Calculated properties

Crystal & Space group & System & expt. & Theory & Cell volume per atom [Å³ per atom] \\
\hline
PtCs2S2 & Immm & - & - & r2SCAN+SOC & 29.2 \\
InAuHf & P4/nmm & - & - & PET-MAD-S 1.6 (machine-learned potential) & 21.2 \\
TiZrBa2Se6 & Fm-3m & - & - & MACE-MPA-0 (machine-learned potential) & 27.6 \\
SnCa2O4 & Pbam & +1.5% equibiaxial strain in (001) & unstrained SnCa2O4 (Pbam): volume 13.02 Å³/atom (diffraction) & rigid-ion Morse (force field) & 13.4 \\
WTa7 & Cmmm & - & - & TM & 17.6 \\
Ge2Sn4SiC & Amm2 & +0.8% [100] uniaxial strain & - & DFT (PBEsol) & 24.9 \\
Zn2MgO3 & I-4m2 & -1.5% equibiaxial strain in (110) & - & PBEsol+D3 & 11.7 \\
NiCo2Ge2 & R3m & at 12 gigapascals & - & HSE06 hybrid DFT & 11.0 \\